Calculated properties

crystal & space group & case & theory & remark & result & experimental value \\
\hline
TaNbCo6 & P4/mmm & +3.6% shear strain between [110] and [001] & SevenNet-0 (machine-learned potential) & - & strain energy 4.006 meV per atom; tangential stress 2.962 GPa & - \\
ordered ZnSe$_{0.5}$Te$_{0.5}$ & #156 & - & RPBE & - & cell volume per atom 27.5 Å^3/atom & - \\
NbMoN$_2$ & #187 & -1% biaxial strain parallel to (0001) & SevenNet-0 (machine-learned potential) & - & cell volume per atom 10.6 Å^3/atom & - \\
Hf2Ti3N5 & R-3m & -1% uniaxial strain along [0001] & DFT-PBE & - & mean lateral strain ε$_{lat}$ 0.287 % & - \\
In3AlO6 & R3 & - & DFT-PBEsol & - & electron effective mass m* 0.21 m_e & - \\
MoS2 & - & sheet, +1.6% uniaxial strain in its plane, at right angles to a shortest lattice vector & GFN1-xTB (tight binding) & - & strain energy 1.891 meV per atom; uniaxial stress (tension positive) 1.199 N/m & - \\
cubic Li$_3$Bi & #225 & -1.2% biaxial strain parallel to (001) & CHGNet 0.3.0 (machine-learned potential) & - & cell volume per atom 19.8 Å^3/atom & - \\
monoclinic NiP2 & C2/c & - & DFT-r2SCAN & - & cell volume per atom 14.6 Å^3/atom & volume = 14.59 Å³/atom (diffraction) \\
ZrTe$_2$ & - & freestanding sheet, +1.5% equibiaxial in-plane strain & DFT (LDA) & - & DOS near E$_F$ (about ±0.2 eV) 0.324 states/eV per atom; mean in-plane 2D stress (positive = tensile) 0.734 N/m & - \\
CoFeB & #46 & - & PET-OMat-S (machine-learned potential) & - & lowest optical phonon frequency at Γ (imaginary shown as negative) 158.9 cm⁻¹ & - \\
Ta$_4$Ti$_2$N$_3$ & #12 & - & DFT-PBEsol & - & cell volume per atom 12.7 Å^3/atom & - \\
Co2FeSi & Fm-3m & - & PW91 & doubtful & DOS near E$_F$ (about ±0.2 eV) 0.827 states/eV per atom; spin polarization near the Fermi level -54.52 % & - \\
InPb$_4$Te$_5$ & #139 & -3% strain applied along the [100] axis & DFT-r2SCAN & - & strain energy 4.698 meV per atom; longitudinal stress in uniaxial tension (+) or compression (−) -1.494 GPa & - \\
KCaSnNbO$_6$ & #216 & - & DFT-PBEsol & - & ρ$_{calc}$ 4.994 g/cm^3; average nearest-neighbor distance ⟨d$_{NN}$⟩ 2.146 Å; cell length a 8.013 Å; average of the 6 shortest interatomic distances from the Sn site 2.041 Å & - \\
MgB$_2$ & #191 & at the lattice parameters of HoB$_2$ & DFT-r2SCAN & - & C$_{13}$ -23.71 GPa; C$_{33}$ 158.5 GPa; C$_{44}$ 29.76 GPa; polycrystalline Poisson's ratio ν (Hill average) 0.109; aggregate compressional wave velocity V$_P$ 8.369 km/s; polycrystalline shear wave velocity 5.545 km/s & - \\
ZnTe & - & - & PET-MAD-S 1.6 (machine-learned potential) & - & cell volume per atom 28.5 Å^3/atom & volume = 28.22 Å³/atom (diffraction) \\